Computed values

## Sn2P3O10 (space group Cm)
MACE-MPA-0 (machine-learned potential) results
remark: doubtful: it relaxed to a cell whose proportions differ from the given one's by over 8%; without LO-TO splitting
top zone-centre optical mode: 1114 cm^-1

## CrMnAs2 (space group Pmn21), biaxially strained by +1% in the (100) plane
GGA-PBEsol results
maximum first-shell bond length around chromium: 2.901 angstrom
perpendicular strain ε_⊥ along the (100) normal: -1.041 %

## FePdNi (space group Amm2)
DFT-LDA results
magnetic moment per atom: 1.3 μB per atom

## CoAl5 (space group P4/mmm)
GGA-PBEsol results
second-order elastic constant C33: 166.5 GPa
second-order elastic constant C44: 35.46 GPa
ν_H: 0.286
aggregate compressional wave velocity V_P: 6.824 km/s
v_t (polycrystal): 3.738 km/s
Debye temperature Θ_D from the average sound velocity: 507.9 K

## Cd5HgSTe5 (space group Pmm2)
HSE06 hybrid DFT results
m_e*: 0.09 mₑ

## MoSi2-type Cr2Al, under 6 GPa
HSE06 hybrid DFT results
calculated VBM–CBM gap: 0.0 eV

## Mn2Al3Ga3 (space group C222)
r2SCAN meta-GGA results
magnetic moment per atom: 0.5 μB per atom

## YAgAl (space group C2/m)
PET-OMat-S (machine-learned potential) results
E_form: -0.4 eV per atom

## CsCl-type zinc(II) oxide
r2SCAN meta-GGA results
atomic volume: 9 A^3/atom
expt.: ZnO (P63mc): volume = 11.90 Å³/atom (298 K, diffraction)

## Mg6PbO8 (space group Fm-3m)
r2SCAN-L results
m_e*: 0.38 mₑ

## TiTa4Mn5 (space group P4/mmm)
vdW-DF2 results
average DOS within approximately ±0.2 eV of the Fermi level: 0.546 states/eV per atom

## Ni2GeSe4 (space group Fd-3m)
GGA-PBEsol results
remark: without LO-TO splitting
top zone-centre optical mode: 249 cm^-1